Computed values

| Compound | Space group | Case | Theory | Remark | net magnetic moment μ [μB/atom] | experiment |
|---|---|---|---|---|---|---|
| Co₂UGe₂ | I4/mmm | - | WC | doubtful: the cells may be in different spin or electronic states, so their differences needn't come from the stated change | 0.00 | - |
| Fe₃N₂ | I4/mmm | AFM stacking of FM (110) layers | r2SCAN | - | 0.00 | - |
| Zn₂Cr₄CS | P3̄m1 | - | BLYP | not the ground state | 0.26 | - |
| MoVSnS₆ | P3m1 | under 4 GPa | LDA | - | 0.00 | - |
| Ni₂PdPt₂Fe₂ | C2/m | +1% axial strain along [001] at fixed cross-section | BEEF-vdW | - | 1.16 | - |
| Sr2CoGe2O7 | P-421m | - | PBE+U | - | 0.00 | saturation moment per atom 0.275 μB (in a saturating field, along c, 1.4 K, pulsed-field magnetization) |
| AlMoF₆ | Fm3̄m | - | Hartree-Fock | - | 0.38 | - |
| PtNiFe₂ | P4/mmm | - | r2SCAN+SOC | - | 1.74 | - |